Calculations on orthorhombic ordered Ge0.5Si0.5O2 in Cmmm, #65 with MACE-MPA-0 (machine-learned potential) yield an arithmetic mean of the Voigt and Reuss shear moduli of 166.9 GPa, a VRH Young's modulus of 408.4 GPa, a Voigt-Reuss-Hill Poisson ratio ν_VRH of 0.223, a longitudinal acoustic velocity (polycrystalline average) of 9.548 km/s, a S-wave velocity of the polycrystalline material of 5.700 km/s and a ΘD (elastic) of 907.3 K.
Calculations on hexagonal CaZn5 in P6/mmm, #191 with GGA-PBEsol yield an atomic volume of 17 A^3/atom.
Calculations on K2CoNiO4 in P-3m1 with GGA-PBEsol yield a maximum spin magnetic moment on a single atom of 0.770 μ_B.
With PBE0@PBE, we obtain for a 2D form of AlBSb2 a computed smallest valence-to-conduction band gap at the same k-point of 2.117 eV.
With MEAM (force field), we obtain for Fe7Mn in P-6m2 an arithmetic mean of the Voigt and Reuss shear moduli of 44.55 GPa, a VRH Young's modulus of 122.8 GPa, an elastic stiffness c11 of 230.5 GPa, an elastic stiffness c12 of 151.2 GPa, an elastic stiffness c13 of 121.4 GPa and an elastic stiffness c33 of 269.4 GPa.
Measurements on unstrained CuI (F-43m) find a band gap of 3.1 eV (approximate value). Calculations on wurtzite CuI in P63mc (+1% uniaxial strain along [0001]) with PBEsol0 yield a computed Eg of 2.4 eV.
In the lab, HfSi2 (Cmcm) shows a volume of 16.23 Å³/atom (diffraction). With vdW-DF, we obtain for C49 HfSi2 in Cmcm an atomic volume of 17 A^3/atom.
With LDA+U, we obtain for BaSrMn2O6 in Fm-3m (remark: not the ground state; doubtful) a density of states N(E) averaged over approximately EF ± 0.2 eV of 0.284 states/eV per atom and a spin polarization P close to the Fermi level of 25.47 %.
With MACE-MPA-0+D3(BJ) (machine-learned potential), we obtain for rhombohedral NaNbS3 in R3c, #161 an elastic stiffness c11 of 79.66 GPa, an elastic stiffness c12 of 59.06 GPa, an elastic stiffness c13 of 41.82 GPa, an elastic stiffness c33 of 66.65 GPa and an elastic stiffness c44 of -3.07 GPa.
With GGA-PBEsol, we obtain for tetragonal NaLiFe2P2 in P4mm, #99 (+1% biaxial strain in the (001) plane, other dimensions held) a computed Eg of 0.0 eV.
Calculations on trigonal MnI2 in P-3m1, #164 (at 2 GPa) with r²SCAN (remark: not the ground state) yield a magnetization M of 1.7 μB/atom.
With GGA-PBEsol, we obtain for trigonal ordered ZnSe0.5Te0.5 in P3m1, #156 (at 4 GPa) an atomic volume of 24 A^3/atom.